Simulation summary

rMGGAC run on anti-NiAs-type niobium nitride, substitutional fluorine on the nitrogen site (F_N), 25% F doping finished: N(E) within ~0.4 eV of EF = 0.512 states/eV per atom
HSE run on Sc6PtCu5 (Cmmm), (010) surface, 6.8 Å film finished: N(E) within ~0.2 eV of EF = 0.606 states/eV per atom
HISS run on MnGe (manganese monogermanide) (No. 191), (10-10) facet, thickness t = 15.9 Å finished: N(E) within ~0.2 eV of EF = 0.350 states/eV per atom, electron spin polarization in an energy window around EF = -9.93 %, highest spin moment of any atom = 4.018 μ_B
HSEsol run on ZrTiO4 (zirconium titanate) (No. 13) finished: calculated widest gap in the density of states around EF = 4.669 eV, calculated energy of the lowest unoccupied state relative to the highest occupied state = 4.669 eV [measured: ZrTiO4 (alloy, Pbcn): band gap = 3.65 eV (diffuse reflectance at room temperature)]
MACE-MPA-0 (machine-learned potential) run on Mg2ZnBN3 (P63/mmc), neutral B vacancy, 42-atom cell, from the pure elements finished: ΔEf = 4.9 eV
mBEEF run on Y3GeC (No. 63) (remark: doubtful: it includes the strain energy of another functional's geometry) finished: E_f = -0.7 eV per atom
BEEF-vdW run on WZ indium phosphide, substitutional aluminum on the indium site (Al_In), substitution level 1/24 finished: calculated widest gap in the density of states around EF = 0.813 eV, calculated energy of the lowest unoccupied state relative to the highest occupied state = 0.813 eV [measured: InP (P63mc): band gap = 1.42 eV (nanostructure, 300 K, photoluminescence)]
HSE06+D3(BJ) run on hafnium telluride (Hf3Te2) (No. 139), substitutional molybdenum on the hafnium site (Mo_Hf) (13-fold site), substitution level 1/15 finished: N(E) within ~0.4 eV of EF = 0.347 states/eV per atom
r²SCAN run on Ni9SiSb2 (P4/mmm), neutral Ni-on-Sb antisite, 48-atom cell, from the pure elements finished: ΔEf = 0.6 eV
PBEsol+DMFT run on tantalum niobium carbide (Ta7NbC8) (No. 10) finished: largest local d moment surviving at long times in the paramagnet = 0.062 μ_B, highest instantaneous on-site magnetic moment of the d electrons = 1.658 μ_B
BLYP run on HfPd2Au (P4/mmm), (110) surface, 12.1 Å film (remark: doubtful: it includes the strain energy of another functional's geometry) finished: surface energy = 0.7 J/m^2
SevenNet-0 (machine-learned potential) run on indium gallium aluminum nitride (InGa2Al4N7) (No. 160), neutral vacant aluminum site (Va_Al) (site 4 of 4), pure-element reservoirs, 42-atom supercell finished: ΔEf = 8.9 eV
DSH run on Al2TaNbO8 (C2), neutral O vacancy (site 1 of 4), 24-atom cell finished: calculated widest gap in the density of states around EF = 2.693 eV, calculated energy of the lowest unoccupied state relative to the highest occupied state = 2.427 eV
HSE run on Cd3STe2 (No. 44), substitutional bromine on the sulfur site (Br_S), substitution level 1/5 finished: calculated widest gap in the density of states around EF = 1.321 eV, calculated energy of the lowest unoccupied state relative to the highest occupied state = 0.000 eV
r²SCAN run on NaBS2 (R-3c) finished: calculated widest gap in the density of states around EF = 2.838 eV, calculated energy of the lowest unoccupied state relative to the highest occupied state = 2.838 eV
HISS run on La2AgZn4Ge3 (C222), In substituting for Ge (4-fold site), 1 in 9 finished: N(E) within ~0.4 eV of EF = 0.218 states/eV per atom